DFT results

Task: estimate the DFT (PBE) result for rhombohedral PdNi (space group #166).
Answer: volume 13.3 Å³ per atom

Q: What does DFT-LDA give for ZnAlInSe4 (space group I-4)?
A: The volume is 24.2 Å³ per atom.

Q: What does DFT (PBE) give for ZrSiO4 (space group I41/amd)?
A: The volume is 11.2 Å³ per atom.
In experiments on ZrSiO4 (I41/amd), the volume is 10.97 Å³/atom (diffraction).

Task: estimate the SevenNet-0 (machine-learned potential) result for orthorhombic Ca3GeO (space group #74).
Answer: volume 21.4 Å³ per atom
As measured, Ca3GeO (Pm-3m) has a volume of 21.14 Å³/atom (diffraction).

Q: What does DFT-LDA give for zinc-blende SiSn?
A: The volume is 25.9 Å³ per atom.

Q: What does SevenNet-l3i5 (machine-learned potential) give for β-Ga2O3?
A: The volume is 11.0 Å³ per atom.
When it is measured, the volume is 10.44 Å³/atom (273 K, diffraction).

Task: estimate the DFT (PBEsol) result for orthorhombic RuS2 (space group #58).
Answer: volume 15.0 Å³ per atom
In the lab, RuS2 (Pa-3) shows a volume of 14.72 Å³/atom (diffraction).

Task: estimate the DFT (PBEsol) result for triclinic Ga3AsPSb (space group #1).
Answer: volume 23.5 Å³ per atom